compound, space group, system, experiment, method, remark, result
monoclinic Sc₄Hf₃S₁₂ (scandium hafnium sulfide), C2/m, -, -, r2SCAN+rVV10, -, density ρ 4.42 g/cc; decomposition energy (negative if stable) 29 meV/atom; atomisation energy per atom 5.88 eV per atom
Ag, P-3m1, -, "Ag (Fm-3m): density = 10.5 g/cm³ (pure); Ag (fcc, Fm-3m): cohesive energy = 284.6 kJ/mol, or 2.95 eV per atom", r2SCAN+rVV10, -, density ρ 10.11 g/cc; decomposition energy (negative if stable) 77 meV/atom; atomisation energy per atom 3.09 eV per atom; Fermi-level density of states 0.26 per eV per atom
AsP2, Cmc21, -, -, HSE06 hybrid DFT, -, calculated Eg^dir 1.92 eV; calculated band gap including spin-orbit coupling 1.23 eV
trigonal Li₂TiN₂ (lithium titanium nitride), P3̄m1, -, -, r2SCAN+D4, -, density ρ 3.45 g/cc; decomposition energy (negative if stable) 11 meV/atom
monoclinic CsLiNi₆Sb₂O₁₂, C2/m, -, -, r2SCAN+U, -, E_f -1.5 eV per atom
cubic LuIn₃O₆ (lutetium indium oxide), Ia3̄, -, -, r2SCAN meta-GGA, -, calculated energy gap 2.1 eV
tetragonal LiCa₆Co(SeO₃)₈, I4̄, -, -, r2SCAN+U, -, volume 16 Å³ per atom
rhombohedral Rb₅Al₁₃O₂₂ (rubidium aluminum oxide), R3, -, -, r2SCAN+rVV10, -, density ρ 3.75 g/cc; decomposition energy (negative if stable) 53 meV/atom; atomisation energy per atom 5.94 eV per atom
datolite-type GdGeBO₅, -, -, -, r2SCAN meta-GGA, -, E_f -2.7 eV per atom
orthorhombic Cs₂TlBr₅ (cesium thallium bromide), Pnma, -, -, r2SCAN+rVV10, -, E_f -1.4 eV per atom
tetragonal La₆AgSb₅ (lanthanum silver antimonide), I4/mmm, -, -, r2SCAN meta-GGA, the magnetic order is undecided, maximum local magnetic moment 0.20 μB; saturation magnetization 0.01 T; absolute DOS spin polarization at EF 12 %; energy of the lowest non-ferromagnetic order relative to the ferromagnetic state 0.0 meV per magnetic atom
Mo3Se2S20, P1, -, -, r2SCAN+rVV10, -, calculated Eg^dir 1.72 eV; calculated band gap including spin-orbit coupling 1.71 eV
orthorhombic PbO (lead oxide), Aem2, -, -, r2SCAN+rVV10, -, magnetic moment per atom 0.0 μ_B/atom
monoclinic Tl₂SiO₅(101̄) slab, C2/c, -, -, r2SCAN meta-GGA, -, ionization potential 7.2 eV
rhombohedral Gd₃O(CO₃)₃(OH), R3, -, -, "PBEsol ΔSCF, scaled to measurement", -, estimated position of the lowest-energy 4f–5d absorption of trivalent cerium 3.93 eV
KHC2O, P1, -, -, r2SCAN+rVV10, -, K0 42 GPa
tetragonal Ba₂TeCl₂, I4/mmm, -, -, HSE06 hybrid DFT, -, calculated energy gap 3.2 eV
orthorhombic BiAlSn₂O₈ (bismuth aluminum tin oxide), Immm, -, -, HSE06 hybrid DFT, -, calculated energy gap 1.6 eV
cubic Hf₃SiO₈, P4̄3m, -, -, r2SCAN+rVV10, -, volume 10 Å³ per atom
hexagonal SrO (strontium oxide), P6₃/mmc, -, "SrO (NaCl type, Fm-3m): formation enthalpy = -592 kJ/mol (298 K)", r2SCAN meta-GGA, -, E_f -2.9 eV per atom
rhombohedral Al₇Sb₃Te₇, R3, -, -, r2SCAN+rVV10, -, magnetic moment per atom 0.0 μ_B/atom
Ba3Y2O6, I4/mmm, (001) surface, -, the study of adsorption in HSE06+D4 (starting from r2SCAN's structures), -, adsorption energy E_ads of CO calculated using HSE06 with the D4 dispersion correction -1.26 eV
CsSc10Te12, P2/m, -, -, r2SCAN meta-GGA, -, density ρ 5.03 g/cc; decomposition energy (negative if stable) 12 meV/atom; atomisation energy per atom 4.36 eV per atom; Fermi-level density of states 0.58 per eV per atom
tetragonal K₂MgTiO₄ (potassium magnesium titanium oxide), I4̄, -, -, r2SCAN meta-GGA, -, self-trapping energy for holes 0.65 eV; hole polaron level above the VBM 1.82 eV